DFT results

Within r²SCAN, YPd4Cu2Si (R-3m) (-0.75% equibiaxial strain in (0001)) is found to have a cell parameter a of 4.345 Å, a lattice parameter c of 22.23 Å, a calculated density of 9.182 g/cm^3, a ⟨dNN⟩ of 2.518 Å, a shortest Si nearest-neighbour distance of 2.329 Å and a longest Si–neighbour distance in the first coordination sphere of 2.612 Å.
Au6In (R-3) (under an applied pressure of 5 GPa) was studied in r²SCAN, where its cell parameter a equals 12.22 Å, its lattice parameter c equals 2.858 Å, its ⟨dNN⟩ equals 2.813 Å and its average distance from the In site to its 8 nearest neighbors equals 2.874 Å.
SO3 (P21/c) (-1% axial strain in the [001] direction) was studied in r2SCAN+D3(BJ), where its cell parameter a equals 6.044 Å, its b-axis length equals 4.035 Å, its lattice parameter c equals 8.732 Å, its calculated density equals 2.651 g/cm^3, its ⟨dNN⟩ equals 1.458 Å and its shortest S nearest-neighbour distance equals 1.401 Å. Measurements on SO3 (P21/c) find a = 6.2, b = 4.06, c = 9.31 Å (X-ray diffraction, on the paper's own axes). Measurements on unstrained SO3 (asbestos-like form, P21/c) find a density of 2.42 g/cm³.
Within r²SCAN, InGa5AsSb5 (P3m1) is found to have a cell parameter a of 4.335 Å, a lattice parameter c of 21.23 Å, a calculated density of 5.513 g/cm^3 and a ⟨dNN⟩ of 2.622 Å.
AgAu7CuSn2 (Cm) (-2.25% axial strain in the [100] direction) was studied in r²SCAN, where its cell parameter a equals 14.30 Å, its b-axis length equals 4.403 Å, its lattice parameter c equals 6.541 Å, its calculated density equals 14.41 g/cm^3, its ⟨dNN⟩ equals 2.721 Å and its shortest Ag nearest-neighbour distance equals 2.784 Å.
TiMo5 (Cmmm) was studied in r²SCAN, where its cell parameter a equals 4.446 Å, its b-axis length equals 9.468 Å, its lattice parameter c equals 4.446 Å, its calculated density equals 9.362 g/cm^3 and its ⟨dNN⟩ equals 2.709 Å.
LaCoSb2 (P4/nmm) was studied in PBEsol, where its cell parameter a equals 4.346 Å, its lattice parameter c equals 9.929 Å, its calculated density equals 7.815 g/cm^3 and its ⟨dNN⟩ equals 2.836 Å.
Within PBEsol, Ti5VAlC3 (R3m) (+0.5% axial strain in the [0001] direction) is found to have a cell parameter a of 3.001 Å, a lattice parameter c of 48.66 Å, a calculated density of 4.636 g/cm^3, a ⟨dNN⟩ of 2.234 Å, a shortest Ti nearest-neighbour distance of 2.046 Å and a longest Ti–neighbour distance in the first coordination sphere of 2.167 Å.
MnIr2Al3 (P4/mmm) (-3.6% equibiaxial strain in (110)) was studied in PBEsol, where its cell parameter a equals 2.933 Å, its lattice parameter c equals 8.647 Å, its calculated density equals 11.63 g/cm^3, its ⟨dNN⟩ equals 2.457 Å, its shortest Al nearest-neighbour distance equals 2.422 Å and its longest Al–neighbour distance in the first coordination sphere equals 2.972 Å.
Within r²SCAN, ordered Hf0.75Zr0.25O2 (I-42m) is found to have a cell parameter a of 5.067 Å, a lattice parameter c of 10.42 Å, a calculated density of 9.371 g/cm^3, a ⟨dNN⟩ of 2.060 Å, a shortest Zr nearest-neighbour distance of 2.073 Å and a longest Zr–neighbour distance in the first coordination sphere of 2.073 Å.
Within HSE06+D3, GaBrI2 (P-1) (under an applied pressure of 4 GPa) is found to have a cell parameter a of 6.625 Å, a b-axis length of 6.783 Å, a lattice parameter c of 7.385 Å, a calculated density of 5.349 g/cm^3, a ⟨dNN⟩ of 2.404 Å and an average distance from the Ga site to its 4 nearest neighbors of 2.495 Å.
Within r²SCAN, Mo16AgAu (C2/m) (-1.6% uniaxial strain along [100]) is found to have a cell parameter a of 9.862 Å, a b-axis length of 9.613 Å, a lattice parameter c of 6.339 Å, a calculated density of 10.71 g/cm^3, a ⟨dNN⟩ of 2.674 Å and a shortest Ag nearest-neighbour distance of 2.805 Å.
RbPbAs (P63mc) was studied in HSE06, where its cell parameter a equals 4.320 Å, its lattice parameter c equals 13.26 Å, its calculated density equals 5.695 g/cm^3 and its ⟨dNN⟩ equals 3.013 Å.
Within PBEsol, antiperovskite Ca3SnO (Pm-3m) is found to have a cell parameter a of 4.780 Å, a calculated density of 3.877 g/cm^3 and a ⟨dNN⟩ of 2.588 Å. When it is measured, a = 4.827 Å (single crystal, 295 K, single-crystal X-ray diffraction).
SnGeSeTe (R3m) was studied in r2SCAN+rVV10, where its cell parameter a equals 4.190 Å, its lattice parameter c equals 42.98 Å, its calculated density equals 6.068 g/cm^3 and its ⟨dNN⟩ equals 2.844 Å.
c-In2O3 (+1.5% equibiaxial strain in (111)) was studied in r²SCAN, where its cell parameter a equals 10.23 Å, its calculated density equals 6.889 g/cm^3, its ⟨dNN⟩ equals 2.151 Å, its shortest In nearest-neighbour distance equals 2.127 Å, its longest In–neighbour distance in the first coordination sphere equals 2.256 Å and its strain perpendicular to the (111) plane equals -1.444 %. When unstrained In2O3 (Ia-3) is measured, the density is 7.2 g/cm³. When unstrained In2O3 (bcc cubic, Ia-3) is measured, a = 10.118 Å.
Within r²SCAN, KRuO3 (R-3) (+3% equibiaxial strain in (0001)) is found to have a cell parameter a of 5.534 Å, a lattice parameter c of 16.96 Å, a calculated density of 4.167 g/cm^3, a ⟨dNN⟩ of 2.102 Å, a shortest Ru nearest-neighbour distance of 1.970 Å and a longest Ru–neighbour distance in the first coordination sphere of 1.973 Å.
Within r²SCAN, V2NiAl2B2 (Cmmm) (-3% equibiaxial strain in (001)) is found to have a cell parameter a of 2.869 Å, a b-axis length of 16.16 Å, a lattice parameter c of 3.088 Å, a calculated density of 5.479 g/cm^3, a ⟨dNN⟩ of 2.120 Å and a shortest V nearest-neighbour distance of 2.212 Å.
Within PBEsol, Pd3Au2Ga2 (C2/m) is found to have a cell parameter a of 7.456 Å, a b-axis length of 4.323 Å, a lattice parameter c of 7.231 Å, a calculated density of 12.94 g/cm^3, a ⟨dNN⟩ of 2.599 Å and an interaxial angle β in the conventional cell of 110.1 °.
Gd3S2F4 (I4/mmm) was studied in PBEsol, where its cell parameter a equals 3.869 Å, its lattice parameter c equals 19.34 Å, its calculated density equals 7.017 g/cm^3 and its ⟨dNN⟩ equals 2.506 Å.
Within HSE06, Ag4CuAuNb2Te8 (I-4m2) (under an applied pressure of 4.5 GPa) is found to have a cell parameter a of 8.662 Å, a lattice parameter c of 11.83 Å, a calculated density of 7.105 g/cm^3, a ⟨dNN⟩ of 2.621 Å, a shortest Cu nearest-neighbour distance of 2.521 Å and a longest Cu–neighbour distance in the first coordination sphere of 2.521 Å.
Ta3W2Mo3 (Imm2) (+1% equibiaxial strain in (010)) was studied in r²SCAN, where its cell parameter a equals 3.234 Å, its b-axis length equals 4.522 Å, its lattice parameter c equals 18.27 Å, its calculated density equals 14.89 g/cm^3, its ⟨dNN⟩ equals 2.752 Å and its shortest W nearest-neighbour distance equals 2.714 Å.
SbCl5 (P63/mmc) was studied in HSE06+D3, where its cell parameter a equals 7.550 Å, its lattice parameter c equals 8.034 Å, its calculated density equals 2.503 g/cm^3 and its ⟨dNN⟩ equals 2.312 Å. Experiment gives it a = 7.49, c = 8.01 Å (hexagonal).
PtSn4-type IrSn4 (-1% axial strain in the [001] direction) was studied in r²SCAN, where its cell parameter a equals 6.363 Å, its b-axis length equals 11.65 Å, its lattice parameter c equals 6.241 Å, its calculated density equals 9.581 g/cm^3, its ⟨dNN⟩ equals 2.757 Å and its shortest Ir nearest-neighbour distance equals 2.757 Å.
Within r2SCAN+D3(BJ), C8H4N2S2 (P21/c) (under an applied pressure of 6 GPa) is found to have a cell parameter a of 3.445 Å, a b-axis length of 15.65 Å, a lattice parameter c of 6.301 Å, a calculated density of 2.139 g/cm^3, a ⟨dNN⟩ of 1.259 Å and a shortest H nearest-neighbour distance of 1.076 Å.
Within r²SCAN, Ta2WB6 (R-3m) is found to have a cell parameter a of 5.300 Å, a lattice parameter c of 10.04 Å, a calculated density of 12.45 g/cm^3, a ⟨dNN⟩ of 1.957 Å, a shortest W nearest-neighbour distance of 2.428 Å and a longest W–neighbour distance in the first coordination sphere of 2.428 Å.
Within r2SCAN+D3(BJ), SiCN2 (Pmn21) is found to have a cell parameter a of 2.630 Å, a b-axis length of 4.422 Å, a lattice parameter c of 6.097 Å, a calculated density of 3.190 g/cm^3 and a ⟨dNN⟩ of 1.536 Å.
Ta2O5 (Pbam) (+2% uniaxial strain along [100]) was studied in r²SCAN, where its cell parameter a equals 5.755 Å, its b-axis length equals 11.88 Å, its lattice parameter c equals 3.583 Å, its calculated density equals 5.991 g/cm^3, its ⟨dNN⟩ equals 1.863 Å and its shortest O nearest-neighbour distance equals 1.818 Å. Measurements on unstrained Ta2O5 (orthorhombic) find a density of 8 g/cm³.
Within r2SCAN+rVV10, TaMo2PtSe8 (P2/m) is found to have a cell parameter a of 5.991 Å, a b-axis length of 3.495 Å, a lattice parameter c of 12.40 Å, a calculated density of 7.669 g/cm^3, a ⟨dNN⟩ of 2.553 Å and an interaxial angle β in the conventional cell of 90.50 °.
LaY5Bi6 (C2/m) (-1.6% uniaxial strain along [100]) was studied in r²SCAN, where its cell parameter a equals 7.687 Å, its b-axis length equals 13.58 Å, its lattice parameter c equals 7.860 Å, its calculated density equals 7.885 g/cm^3, its ⟨dNN⟩ equals 3.151 Å and its shortest Y nearest-neighbour distance equals 3.115 Å.
Within HSE06+D3, Hf2SnS4Se2 (P3m1) (under an applied pressure of 0.5 GPa) is found to have a cell parameter a of 3.665 Å, a lattice parameter c of 18.14 Å, a calculated density of 5.995 g/cm^3, a ⟨dNN⟩ of 2.569 Å, a shortest S nearest-neighbour distance of 2.529 Å and a longest S–neighbour distance in the first coordination sphere of 2.564 Å.
Within r2SCAN+D3(BJ), C8H24Cl2CuN4O8 (P-1) is found to have a cell parameter a of 7.605 Å, a b-axis length of 7.868 Å, a lattice parameter c of 8.049 Å, a calculated density of 1.825 g/cm^3 and a ⟨dNN⟩ of 1.192 Å.